First-principles data

formula; symmetry; theory; remark; result; expt.
ordered PbSe₁.₅S₀.₅; Fmm2, orthorhombic; BEEF-vdW; -; volume per atom 28 Å³ per atom; -
zinc blende GaSb; F4̄3m, cubic; DFT (r2SCAN); -; "modulus of rigidity (Hill average) 33.01 GPa; Young's modulus E in the Hill approximation 81.73 GPa; elastic stiffness constant C11 82.88 GPa; elastic stiffness constant C12 36.54 GPa; elastic stiffness constant C44 41.84 GPa; ν_H 0.238"; shear modulus 34 GPa (polycrystal, 298 K), Young's modulus 76 GPa (cubic, 298 K), C11 88.34 GPa (cubic), C12 40.23 GPa (cubic), C44 43.16 GPa (single crystal, 298 K), Poisson's ratio 0.248 (isotropic average of measured elastic constants)
BaSiF₆; R3̄, rhombohedral; DFT (r2SCAN); -; "min. optical phonon freq. at Γ (imag. as negative) 76.82 1/cm; average electronic part of the relative permittivity 2.114; direction-averaged n(0) 1.454; Δn (n_e − n_o) -0.008"; -
NaYAs₂O₇; C2, monoclinic; DFT (r2SCAN); doubtful: two programs disagree under PBEsol; distance from arsenic to the closest atom in its first coordination shell 1.662 Å; -
MgHg4SeTe4; R3m; DFT (PBEsol); -; "elastic stiffness constant C44 11.86 GPa; ν_H 0.356; polycrystalline longitudinal sound velocity 2.895 km/s; transverse elastic wave velocity in the polycrystal 1.369 km/s; Debye temperature derived from elastic moduli 142.9 K"; -
PdRh₃Co₆; Amm2, orthorhombic; DFT (PBEsol); -; volume per atom 12 Å³ per atom; -
AlInGa4P4Sb2; P1; hybrid DFT (HSE06); -; computed VBM–CBM gap 1.4 eV; -
CaAg2Ge2; I4/mmm; DFT (r2SCAN); -; "phonon-limited in-plane resistivity ρ_ab at room temperature 14.39 μΩ cm; phonon-limited resistivity along the c axis at room temperature 8.462 μΩ cm; electron-phonon coupling strength λ 0.301; electronic mean free path at room temperature 13.83 nm"; -